Relaxed structures from a DFT study of GaP (F-43m) with C on 1.56% of the Ga sites (3.9×10²⁰ cm⁻³); periodic array of neutral dopants, at the undoped r2SCAN lattice

They can include metastable forms, forms that only their symmetry keeps from distorting, and reference structures, such as a clean host or a free molecule. Many lattices were held, and may come from another functional.

A doped cell (1 C, 63 Ga and 64 P atoms), relaxed in r2SCAN on the undoped crystal's lattice:
128
Lattice="0 10.904 10.904 10.904 0 10.904 10.904 10.904 0" pbc="T T T"
C 0 0 0
Ga 5.452 5.452 0.006
P 1.174 1.174 1.174
P 9.73 9.73 1.174
P 4.057 4.057 1.353
P 6.847 6.847 1.353
Ga 5.441 2.725 2.725
Ga 2.725 5.441 2.725
Ga 8.179 5.463 2.725
Ga 5.463 8.179 2.725
P 4.057 1.353 4.057
P 1.353 4.057 4.057
P 6.816 4.088 4.088
P 4.088 6.816 4.088
P 9.551 6.847 4.057
P 12.265 9.543 4.089
P 6.847 9.551 4.057
P 9.543 12.265 4.089
Ga 2.725 2.725 5.441
Ga 8.179 8.179 5.441
Ga 5.452 0.006 5.452
Ga 8.179 2.725 5.463
Ga 0.006 5.452 5.452
Ga 5.452 5.452 5.452
Ga 10.898 5.452 5.452
Ga 2.725 8.179 5.463
Ga 13.631 8.177 5.452
Ga 5.452 10.898 5.452
Ga 10.904 10.904 5.456
Ga 8.177 13.631 5.452
P 6.847 1.353 6.847
P 4.088 4.088 6.816
P 9.551 4.057 6.847
P 1.353 6.847 6.847
P 6.816 6.816 6.816
P 12.265 6.814 6.814
P 9.539 9.539 6.814
P 14.994 9.543 6.814
P 4.057 9.551 6.847
P 6.814 12.265 6.814
P 12.269 12.269 6.814
P 9.543 14.994 6.814
Ga 5.463 2.725 8.179
Ga 8.179 5.441 8.179
Ga 2.725 5.463 8.179
Ga 13.631 5.452 8.177
Ga 5.441 8.179 8.179
Ga 10.903 8.178 8.178
Ga 16.356 8.177 8.177
Ga 8.178 10.903 8.178
Ga 13.63 10.905 8.178
Ga 5.452 13.631 8.177
Ga 10.905 13.63 8.178
Ga 8.177 16.356 8.177
P 12.265 4.089 9.543
P 9.539 6.814 9.539
P 14.994 6.814 9.543
P 6.814 9.539 9.539
P 12.267 9.541 9.541
P 17.719 9.543 9.543
P 4.089 12.265 9.543
P 9.541 12.267 9.541
P 14.994 12.269 9.539
P 6.814 14.994 9.543
P 12.269 14.994 9.539
P 9.543 17.719 9.543
P 6.847 4.057 9.551
P 4.057 6.847 9.551
P 9.73 1.174 9.73
P 1.174 9.73 9.73
Ga 5.452 5.452 10.898
Ga 10.904 5.456 10.904
Ga 8.178 8.178 10.903
Ga 13.63 8.178 10.905
Ga 5.456 10.904 10.904
Ga 10.904 10.904 10.904
Ga 16.352 10.904 10.904
Ga 8.178 13.63 10.905
Ga 13.63 13.63 10.903
Ga 19.144 13.568 10.917
Ga 10.904 16.352 10.904
Ga 13.568 19.144 10.917
P 9.543 4.089 12.265
P 6.814 6.814 12.265
P 12.269 6.814 12.269
P 4.089 9.543 12.265
P 9.541 9.541 12.267
P 14.994 9.539 12.269
P 6.814 12.269 12.269
P 12.267 12.267 12.267
P 17.719 12.265 12.265
P 9.539 14.994 12.269
P 14.994 14.994 12.265
P 12.265 17.719 12.265
Ga 8.177 5.452 13.631
Ga 5.452 8.177 13.631
Ga 10.905 8.178 13.63
Ga 8.178 10.905 13.63
Ga 13.63 10.903 13.63
Ga 19.144 10.917 13.568
Ga 10.903 13.63 13.63
Ga 16.356 13.631 13.631
Ga 21.795 13.568 13.568
Ga 13.631 16.356 13.631
Ga 10.917 19.144 13.568
Ga 13.568 21.795 13.568
P 9.543 6.814 14.994
P 6.814 9.543 14.994
P 12.269 9.539 14.994
P 9.539 12.269 14.994
P 14.994 12.265 14.994
P 12.265 14.994 14.994
P 17.719 14.993 14.993
P 14.993 17.719 14.993
Ga 8.177 8.177 16.356
Ga 10.904 10.904 16.352
Ga 13.631 13.631 16.356
Ga 16.356 16.356 16.356
P 9.543 9.543 17.719
P 12.265 12.265 17.719
P 14.993 14.993 17.719
P 17.719 17.719 17.719
Ga 13.568 10.917 19.144
Ga 10.917 13.568 19.144
Ga 21.795 19.144 19.144
Ga 19.144 21.795 19.144
Ga 13.568 13.568 21.795
Ga 19.144 19.144 21.795
